First-principles data

Compound, Space group, experiment, Functional, Remark, Result
thallium iron bromide (TlFeBr4), #52, -, r²SCAN+U+rVV10 and HSE06, -, electronic permittivity 4.04; ionic permittivity 4.45; refractive index 2.01; birefringence 0.128; reflectance below the gap 0.113; electronic polarisability 23.6 Å³ per formula unit
La2Fe2O3S2, #139, -, HSE06, -, electronic permittivity 5.56; refractive index 2.36; birefringence 0.132; reflectance below the gap 0.163; electronic polarisability 21.0 Å³ per formula unit
MgMnSiO5, #2, -, r²SCAN+U and HSE06, -, electronic permittivity 4.48; ionic permittivity 14.9; refractive index 2.12; birefringence 0.246; reflectance below the gap 0.128; electronic polarisability 10.1 Å³ per formula unit
BaZrGe2O7, #5, -, r²SCAN, -, electronic permittivity 3.54; ionic permittivity 10.1; refractive index 1.88; birefringence 0.055; reflectance below the gap 0.093; electronic polarisability 17.5 Å³ per formula unit
La2Cu2O5, C2/m, -, r²SCAN and HSE06, -, electronic permittivity 4.81; ionic permittivity 11.3; refractive index 2.19; birefringence 0.471; reflectance below the gap 0.140; electronic polarisability 16.9 Å³ per formula unit
hafnium zirconium rhodium antimonide (HfZrRh2Sb2), #160, -, HSE06, -, electronic permittivity 14.0; refractive index 3.74; birefringence 0.000; reflectance below the gap 0.334; electronic polarisability 24.0 Å³ per formula unit
B6As, R-3m, -, r²SCAN, -, electronic permittivity 7.40; ionic permittivity 0.35; refractive index 2.72; birefringence 0.025; reflectance below the gap 0.214; electronic polarisability 10.5 Å³ per formula unit
GdMoO4F, #14, -, HSE06, -, electronic permittivity 3.37; refractive index 1.84; birefringence 0.045; reflectance below the gap 0.087; electronic polarisability 10.7 Å³ per formula unit
indium titanium oxide (In2TiO5), #63, -, r²SCAN, -, electronic permittivity 4.44; ionic permittivity 16.4; refractive index 2.11; birefringence 0.050; reflectance below the gap 0.127; electronic polarisability 13.6 Å³ per formula unit
SrBiF5, C2/c, -, r²SCAN, has imaginary modes, electronic permittivity 2.82; refractive index 1.68; birefringence 0.023; reflectance below the gap 0.064; electronic polarisability 9.11 Å³ per formula unit; highest polar longitudinal frequency 444 cm-1
K2NHS2O6, #15, -, HSE06, -, electronic permittivity 2.27; refractive index 1.51; birefringence 0.033; reflectance below the gap 0.041; electronic polarisability 11.8 Å³ per formula unit
Lu(SeO3)F, #11, -, r²SCAN, -, electronic permittivity 2.90; ionic permittivity 4.82; refractive index 1.70; birefringence 0.229; reflectance below the gap 0.068; electronic polarisability 8.86 Å³ per formula unit
rock-salt SrO, Fm-3m, "electronic permittivity 3.31 (NaCl type), refractive index 1.871 (at 589 nm)", r²SCAN, -, electronic permittivity 3.52; ionic permittivity 13.5; refractive index 1.88; birefringence 0.000; reflectance below the gap 0.093; electronic polarisability 3.74 Å³ per formula unit
LaMnSbO6, P312, -, HSE06, -, electronic permittivity 4.28; refractive index 2.07; birefringence 0.187; reflectance below the gap 0.121; electronic polarisability 14.8 Å³ per formula unit
strontium copper oxide (SrCu3O4), #65, -, HSE06, -, electronic permittivity 4.38; refractive index 2.09; birefringence 0.508; reflectance below the gap 0.125; electronic polarisability 13.4 Å³ per formula unit
kieserite-type MgSeO4·H2O, #15, -, r²SCAN, -, electronic permittivity 2.59; ionic permittivity 3.23; refractive index 1.61; birefringence 0.075; reflectance below the gap 0.054; electronic polarisability 7.98 Å³ per formula unit
Ba3Zn6Si4TeO20, #12, -, r²SCAN, -, electronic permittivity 3.20; ionic permittivity 8.54; refractive index 1.79; birefringence 0.032; reflectance below the gap 0.080; electronic polarisability 45.5 Å³ per formula unit
Ba2LaMoO6, C2/m, -, r²SCAN+U and HSE06, -, electronic permittivity 4.56; ionic permittivity 38.4; refractive index 2.14; birefringence 0.031; reflectance below the gap 0.131; electronic polarisability 20.7 Å³ per formula unit
Ho3PON4, #140, -, r²SCAN, has imaginary modes, electronic permittivity 6.25; refractive index 2.50; birefringence 0.018; reflectance below the gap 0.184; electronic polarisability 15.9 Å³ per formula unit; highest polar longitudinal frequency 1057 cm-1
KBa2P5O15, #7, -, r²SCAN, -, electronic permittivity 2.50; ionic permittivity 4.54; refractive index 1.58; birefringence 0.015; reflectance below the gap 0.051; electronic polarisability 27.3 Å³ per formula unit
LiCeO2, P21/c, -, HSE06, -, electronic permittivity 4.08; refractive index 2.02; birefringence 0.015; reflectance below the gap 0.114; electronic polarisability 6.14 Å³ per formula unit
copper nickel chromium oxide (CuNiCr2O8), #12, -, HSE06, -, electronic permittivity 4.63; refractive index 2.15; birefringence 0.188; reflectance below the gap 0.133; electronic polarisability 18.3 Å³ per formula unit
LaAl(PO4)2, P-3, -, HSE06, -, electronic permittivity 2.96; refractive index 1.72; birefringence 0.024; reflectance below the gap 0.070; electronic polarisability 13.1 Å³ per formula unit
Mn2(PO4)Cl, Pna21, -, HSE06, -, electronic permittivity 3.00; refractive index 1.73; birefringence 0.027; reflectance below the gap 0.072; electronic polarisability 10.8 Å³ per formula unit
AlPO4, #4, "AlPO4 (P3221): electronic permittivity 2.32 (in the basal plane, optical value quoted from Weber's handbook); AlPO4 (berlinite, P3121): refractive index 1.524 (mean of ordinary and extraordinary indices, wavelength not clearly stated)", r²SCAN, -, electronic permittivity 2.10; ionic permittivity 1.71; refractive index 1.45; birefringence 0.003; reflectance below the gap 0.033; electronic polarisability 5.88 Å³ per formula unit
BiTiSbO6, P312, -, r²SCAN, -, electronic permittivity 5.40; refractive index 2.32; birefringence 0.066; reflectance below the gap 0.159; electronic polarisability 16.7 Å³ per formula unit; highest polar longitudinal frequency 706 cm-1
rubidium telluride (Rb2Te2), #55, -, HSE06, -, electronic permittivity 5.18; refractive index 2.28; birefringence 0.577; reflectance below the gap 0.152; electronic polarisability 21.5 Å³ per formula unit
Ba6Y2PtRu3O18, #156, -, HSE06, -, electronic permittivity 5.14; refractive index 2.27; birefringence 0.329; reflectance below the gap 0.150; electronic polarisability 61.0 Å³ per formula unit
lanthanum yttrium sulfide (LaYS3), #62, -, HSE06, -, electronic permittivity 6.51; refractive index 2.55; birefringence 0.029; reflectance below the gap 0.191; electronic polarisability 18.2 Å³ per formula unit
MgSiP2, #33, "MgSiP2 (I-42d): electronic permittivity 7.622 (single crystal, along c, ellipsometry)", HSE06, -, electronic permittivity 7.41; refractive index 2.72; birefringence 0.053; reflectance below the gap 0.214; electronic polarisability 13.6 Å³ per formula unit
strontium copper gallium fluoride (SrCuGaF6), #5, -, r²SCAN, -, electronic permittivity 2.33; refractive index 1.53; birefringence 0.057; reflectance below the gap 0.043; electronic polarisability 9.49 Å³ per formula unit; highest polar longitudinal frequency 558 cm-1
Ag2AlAsSe4, #82, -, r²SCAN and r²SCAN+rVV10, has imaginary modes, electronic permittivity 8.98; refractive index 3.00; birefringence 0.033; reflectance below the gap 0.250; electronic polarisability 35.9 Å³ per formula unit; highest polar longitudinal frequency 352 cm-1